Simulation summary

formula  symmetry  theory  result  expt.
C₆H₁₅Cl₃N₃Sc  P2₁/m, #11  r²SCAN+rVV10  first-order pressure coefficient of the electronic gap -139 meV/GPa; calculated V(dE_g/dV) 1.36 eV; calculated direct band gap deformation potential ∂Eg,dir/∂ln V 1.48 eV; bulk modulus of elasticity 9.8 GPa  -
SrCu₂SiSe₄  I222, #23  DFT (r2SCAN)  first-order pressure coefficient of the electronic gap -132 meV/GPa; calculated V(dE_g/dV) 4.07 eV; calculated direct band gap deformation potential ∂Eg,dir/∂ln V 4.07 eV; bulk modulus of elasticity 30.8 GPa  -
C₁₉H₁₆N₂OS  P1, #1  r²SCAN+rVV10  first-order pressure coefficient of the electronic gap -89.4 meV/GPa; calculated V(dE_g/dV) 1.04 eV; calculated direct band gap deformation potential ∂Eg,dir/∂ln V 1.01 eV; bulk modulus of elasticity 11.6 GPa  -
C9H8N2O6  P-1  r²SCAN+rVV10  first-order pressure coefficient of the electronic gap -87.2 meV/GPa; calculated V(dE_g/dV) 1.17 eV; calculated direct band gap deformation potential ∂Eg,dir/∂ln V 1.02 eV; bulk modulus of elasticity 13.4 GPa  -
C₁₈H₂₀N₆O₁₀  C2, #5  r²SCAN+rVV10  first-order pressure coefficient of the electronic gap -70.3 meV/GPa; calculated V(dE_g/dV) 1.13 eV; calculated direct band gap deformation potential ∂Eg,dir/∂ln V 1.26 eV; bulk modulus of elasticity 16.1 GPa  -
Ba₃InAs₃  Pnma, #62  r²SCAN+rVV10  first-order pressure coefficient of the electronic gap -23.9 meV/GPa; calculated V(dE_g/dV) 0.81 eV; calculated direct band gap deformation potential ∂Eg,dir/∂ln V 0.81 eV; bulk modulus of elasticity 34.1 GPa  -
Sr2MnZrO6  Fm-3m  r²SCAN+U  first-order pressure coefficient of the electronic gap 44.1 meV/GPa; calculated V(dE_g/dV) -7.90 eV; calculated direct band gap deformation potential ∂Eg,dir/∂ln V -7.90 eV; volume scaling exponent of the magnetic moment 0.46; bulk modulus of elasticity 179 GPa  -
VP₂O₇  P2₁, #4  r²SCAN+U  first-order pressure coefficient of the electronic gap 11.1 meV/GPa; calculated V(dE_g/dV) -0.65 eV; calculated direct band gap deformation potential ∂Eg,dir/∂ln V -0.74 eV; volume scaling exponent of the magnetic moment 0.28; bulk modulus of elasticity 58.1 GPa  -
LiSiBO₄  I-4, #82  DFT (r2SCAN)  first-order pressure coefficient of the electronic gap 64.0 meV/GPa; calculated V(dE_g/dV) -6.54 eV; calculated direct band gap deformation potential ∂Eg,dir/∂ln V -8.57 eV; bulk modulus of elasticity 102 GPa  -
B2 CsAu  -  DFT (r2SCAN)  first-order pressure coefficient of the electronic gap -92.0 meV/GPa; calculated V(dE_g/dV) 1.29 eV; calculated direct band gap deformation potential ∂Eg,dir/∂ln V 2.71 eV; bulk modulus of elasticity 14.0 GPa  -
Ba₂CrNbO₆  P6₃/mmc, #194  r²SCAN+U  first-order pressure coefficient of the electronic gap -21.9 meV/GPa; calculated V(dE_g/dV) 3.27 eV; calculated direct band gap deformation potential ∂Eg,dir/∂ln V 2.98 eV; volume scaling exponent of the magnetic moment 0.26; bulk modulus of elasticity 149 GPa  -
Fr3PdH5  P4/mbm  DFT (r2SCAN)  first-order pressure coefficient of the electronic gap -155 meV/GPa; calculated V(dE_g/dV) 2.03 eV; calculated direct band gap deformation potential ∂Eg,dir/∂ln V 1.77 eV; bulk modulus of elasticity 13.1 GPa  -
Ba2Si5N8  Pmn21  DFT (r2SCAN)  first-order pressure coefficient of the electronic gap -1.0 meV/GPa; calculated V(dE_g/dV) 0.18 eV; calculated direct band gap deformation potential ∂Eg,dir/∂ln V 0.18 eV; bulk modulus of elasticity 174 GPa  -
Ga2P3O9F3  P63/m  DFT (r2SCAN)  first-order pressure coefficient of the electronic gap 52.6 meV/GPa; calculated V(dE_g/dV) -1.58 eV; calculated direct band gap deformation potential ∂Eg,dir/∂ln V -2.19 eV; bulk modulus of elasticity 30.1 GPa  -
wurtzite MgTe  P6₃mc, #186  r²SCAN+rVV10  first-order pressure coefficient of the electronic gap 128 meV/GPa; calculated V(dE_g/dV) -4.94 eV; calculated direct band gap deformation potential ∂Eg,dir/∂ln V -4.94 eV; bulk modulus of elasticity 38.5 GPa  -
CrN  Cmcm, #63  DFT (r2SCAN)  first-order pressure coefficient of the electronic gap -1.1 meV/GPa; calculated V(dE_g/dV) 0.29 eV; calculated direct band gap deformation potential ∂Eg,dir/∂ln V 1.31 eV; volume scaling exponent of the magnetic moment 0.70; bulk modulus of elasticity 261 GPa  CrN (Pnma): bulk modulus = 262 GPa (powder, 295 K, synchrotron XRD in a diamond-anvil cell)